First-principles data

According to PBE+D4, AuCdGa<sub>4</sub> intermetallic [Pmn2<sub>1</sub>] (remark: doubtful: it includes the strain energy of another functional's geometry) has an energy of formation of -0.02 eV/atom. In experiments on Pt2Al (Pmma), the formation enthalpy is -264 kJ/mol (quoted from the de Boer 1988 and Pretorius 1991 compilations). At the DFT-LDA level, Pt<sub>2</sub>Al intermetallic [P6<sub>3</sub>/mmc] (remark: doubtful: it includes the strain energy of another functional's geometry) shows an energy of formation of -0.82 eV/atom. At the GGA-PBE level, Y<sub>3</sub>Mn<sub>8</sub>B<sub>6</sub> (yttrium manganese boride) [Fmmm] shows an energy of formation of -0.33 eV/atom. According to MACE-MPA-0 (machine-learned potential), Pb2NbSnO6 [I4/m] has an energy of formation of -1.80 eV/atom. At the GGA-PBE level, Rb3AgO2 [R-3c] shows an energy of formation of -0.90 eV/atom. According to SevenNet-0 (machine-learned potential), LaPd<sub>2</sub>Ge<sub>2</sub> (lanthanum palladium germanide) [I4/mmm] has an energy of formation of -0.88 eV/atom. At the PET-OMat-S (machine-learned potential) level, ZrTiSe4 [P4/mmm] shows an energy of formation of -0.85 eV/atom. According to SCAN, PbTiO2Se [P4/mmm] (remark: doubtful: it includes the strain energy of another functional's geometry) has an energy of formation of -1.78 eV/atom. At the optB86b-vdW level, Ti<sub>3</sub>CrN<sub>4</sub> (titanium chromium nitride) [C2/m] (remark: doubtful: it includes the strain energy of another functional's geometry) shows an energy of formation of -1.60 eV/atom. According to DFT-LDA, Pb<sub>2</sub>ZrTiO<sub>6</sub> (lead zirconium titanium oxide) [Pmm2] (remark: doubtful: it includes the strain energy of another functional's geometry) has an energy of formation of -2.62 eV/atom. At the GGA-PBEsol level, Pt<sub>3</sub>NiGe<sub>2</sub>Si<sub>2</sub> [Pm] shows an energy of formation of -0.58 eV/atom. According to PBE+D3(BJ), InB<sub>3</sub>N<sub>4</sub> [Imm2] has an energy of formation of -0.07 eV/atom. According to GGA-PBE, MgGeNBi [P3m1] has an energy of formation of -0.01 eV/atom. At the PBE+U level, Cr<sub>3</sub>SbF<sub>12</sub> [Im-3m] shows an energy of formation of -2.90 eV/atom. At the DFT-LDA level, TaNb<sub>5</sub>Sb<sub>6</sub> (tantalum niobium antimonide) [Cm] shows an energy of formation of -0.19 eV/atom. According to optB86b-vdW, PdNi6Cu2Sn3 [P-3m1] (remark: doubtful: it includes the strain energy of another functional's geometry) has an energy of formation of -0.19 eV/atom.